Computed values

Formula; Symmetry; Functional; Mean atomic volume [Å³ per atom]; expt.
CuSbS2; C2/c; DFT-PBEsol; 20.1; CuSbS2 (Pnma): volume 20.70 Å³/atom (diffraction)